DFT results

| compound | symmetry | functional | GH [GPa] | polycrystalline Young's modulus (Hill) [GPa] | elastic constant C11 [GPa] | elastic constant C12 [GPa] | elastic constant C13 [GPa] | elastic constant C33 [GPa] | experimental value |
|---|---|---|---|---|---|---|---|---|---|
| tetragonal Ru4LiGaGe2 | P4/mmm, no. 123 | PET-OMat-S (machine-learned potential) | 85.61 | 222.8 | 309.8 | 116.5 | 135.4 | 286.8 | - |
| AlB2-type tantalum diboride | P6/mmm, no. 191 | PET-OMat-S (machine-learned potential) | 200.4 | 489.3 | 593.9 | 134.1 | 197.3 | 406.7 | shear modulus 228 GPa (powder), Young's modulus 551 GPa |